PBE gives Zr2NbCN2 (P-3m1) (on the lattice of Zr2VCN2) a DOS within ~0.2 eV of E_F of 0.308 states/eV per atom, a Drude plasma energy ħω_p averaged over directions of 5.949 eV, an in-plane Drude plasma frequency of 5.907 eV, an unscreened plasma frequency along c of 6.031 eV, a direction-averaged resistivity scaling figure of merit (ρ_0λ) of 10.51 10⁻¹⁶ Ω m² and an in-plane ρλ product of 10.13 10⁻¹⁶ Ω m². PBEsol predicts that BiPbAu4 (F-43m) (under biaxial strain of +0.8% in the (001) plane) has a DOS within ~0.2 eV of E_F of 0.366 states/eV per atom. RPBE predicts that HgNaAs (P4/nmm) has a DOS within ~0.2 eV of E_F of 0.143 states/eV per atom. r2SCAN+D4 gives Ag3Au3Sb2 (R3m) a DOS within ~0.2 eV of E_F of 0.371 states/eV per atom. r2SCAN predicts that SnSi2 (I4/mmm) has a DOS within ~0.2 eV of E_F of 0.450 states/eV per atom, a mean Fermi speed of 12.37 10⁵ m/s and an energy relative to the I41/amd phase of 184.4 meV per atom. PBE+D3(BJ) predicts that BiTaSe4 (P-6m2) (+3% biaxial strain in the (0001) plane) has a DOS within ~0.2 eV of E_F of 0.828 states/eV per atom, an E_strain of 15.18 meV per atom and a ⟨σ_∥⟩ (tension positive) of 3.321 GPa. GFN1-xTB (tight binding) gives Ge6O (P-31m) (at p = 10 GPa) (remark: doubtful: it relaxed to a cell whose proportions differ from the given one's by over 8%) a DOS within ~0.2 eV of E_F of 0.605 states/eV per atom. r2SCAN+rVV10 gives Co3Mn (P4/mmm) (under biaxial strain of +2% in the (001) plane) a DOS within ~0.2 eV of E_F of 0.789 states/eV per atom, a mean Fermi speed of 2.825 10⁵ m/s, a spin polarization near the Fermi level of -62.82 % and a largest on-site spin moment of 3.357 Bohr magnetons. As measured, unstrained Co0.75Mn0.25 (alloy, Fm-3m) has an ordered moment of 0.6 μB (for Co, average moment). r2SCAN predicts that Pd has a DOS within ~0.2 eV of E_F of 2.060 states/eV per atom and a mean Fermi speed of 2.913 10⁵ m/s. PBE gives HfMoS4 (Cmmm) a DOS within ~0.2 eV of E_F of 0.786 states/eV per atom. rSCAN predicts that LiLaVAs2 (Pmmm) (+3.6% biaxial strain in the (100) plane) has a DOS within ~0.2 eV of E_F of 0.574 states/eV per atom, a spin polarization near the Fermi level of 21.85 % and a largest on-site spin moment of 2.215 Bohr magnetons. LDA predicts that VTiO4 (Cmmm) (on the lattice of GeTiO4) has a DOS within ~0.2 eV of E_F of 0.537 states/eV per atom, a spin polarization near the Fermi level of 91.31 % and a largest on-site spin moment of 0.888 Bohr magnetons.